1. Cu3Au-type Pt3Sn: PBEsol (remark: without LO-TO splitting) top zone-centre optical mode 176 1/cm
2. Nb3Ru2Al in P4/mmm, tetragonal: PET-OMat-S (machine-learned potential) (remark: without LO-TO splitting) top zone-centre optical mode 289 1/cm
3. AlB2-type TiB2 in P6/mmm, -2.4% uniaxial strain along [1-100]: PBEsol (remark: without LO-TO splitting) top zone-centre optical mode 972 1/cm
4. KZnAs in P63/mmc, hexagonal, uniaxially strained by +1.5% along [0001]: PBEsol (remark: without LO-TO splitting) top zone-centre optical mode 243 1/cm
5. NaCl-type zinc selenide: PBEsol (remark: without LO-TO splitting) top zone-centre optical mode 85 1/cm [observed: ZnSe (zinc blende, F-43m): highest zone-centre phonon 205 cm⁻¹ (powder, 300 K, Raman scattering)]
6. wurtzite aluminum nitride in P63mc, hexagonal, at a pressure of 4 GPa: MEAM (force field) (remark: without LO-TO splitting) top zone-centre optical mode 830 1/cm [observed: AlN (F-43m): highest zone-centre phonon 646 cm⁻¹ (film, infrared spectroscopic ellipsometry)]
7. ordered Sc0.5Al0.5N in P-4m2, tetragonal, -1.6% biaxial strain parallel to (001): PBEsol (remark: without LO-TO splitting) top zone-centre optical mode 676 1/cm
8. ZrRuNb2N4 in P-6m2: r2SCAN (remark: without LO-TO splitting) top zone-centre optical mode 640 1/cm
9. phi-AgIn2: r2SCAN (remark: without LO-TO splitting) top zone-centre optical mode 162 1/cm
10. cubic lead fluoride: PET-OMAD-S (machine-learned potential) (remark: without LO-TO splitting) top zone-centre optical mode 239 1/cm [observed: highest zone-centre phonon 257 cm⁻¹ (300 K, Raman scattering)]
11. TiWAl6 in P4/mmm: EAM (force field) (remark: doubtful: it relaxed to a cell whose proportions differ from the given one's by over 8%; without LO-TO splitting) top zone-centre optical mode 286 1/cm
12. Ru3Cu in P-6m2, hexagonal: PET-OMAD-S (machine-learned potential) (remark: without LO-TO splitting) top zone-centre optical mode 282 1/cm